First-principles data

ZrCoSn in Pnma, No. 62 | r2SCAN | theoretical density 8.03 g/cm³ | energy of cohesion 4.97 eV/atom
ThSiSe in Imm2, No. 44 | HSE06 | calculated electronic band gap 0.00 eV
α-LiFeO2-type lithium indium oxide | r2SCAN | calculated electronic band gap 2.55 eV; vs experiment: optical gap = 4.0 eV (from a Tauc plot, at an unstated temperature, by diffuse reflectance, on a powder)
La2BrClF4 in R3m, No. 160 | r2SCAN+D3 | formation energy from the elements -3.89 eV/atom
Li4Re4O7SeF14 in Pma2, No. 28, spin-unpolarized | r2SCAN+rVV10 | atomic volume 13.7 Å³ per atom
Er2Pt in Fm-3m, No. 225 | r2SCAN | theoretical density 11.37 g/cm³ | E_compound − E_competing phases 72 meV per atom | density of states at the Fermi level 0.67 per eV per atom
ScInSe2 in R-3m, No. 166 | HSE06 | calculated electronic band gap 0.54 eV
Si: the Si(001) surface with 3 N and 2 H added, structure 66cdfc | r2SCAN | energy relative to the starting structure -2.86 eV
Tb5Ni2Bi in I4/mcm | r2SCAN | theoretical density 9.34 g/cm³ | E_compound − E_competing phases 21 meV per atom | density of states at the Fermi level 0.78 per eV per atom
LaO(OH) in Pnma | r2SCAN+rVV10 | net spin moment 0.00 μB/atom
YScAl2O6 in P21/m | r2SCAN | calculated smallest direct gap 5.41 eV
Y2OsHg(110) slab in Fm-3m, No. 225 | r2SCAN+rVV10 | γ_surf 1.40 J m-2
LiPt in P-6m2, No. 187 | r2SCAN | net spin moment 0.00 μB/atom
BaSnI4(100) slab in C2/m, No. 12 | r2SCAN+rVV10 | ionisation energy I at the semilocal level 6.22 eV | depth of the conduction band minimum below the vacuum level in semilocal DFT 3.78 eV
Cu4AuSc5O10 in P63/mmc, No. 194 | HSE06 | formation energy from the elements -2.49 eV/atom
Be4Al5B11O28 in P2 | r2SCAN | calculated smallest direct gap 7.92 eV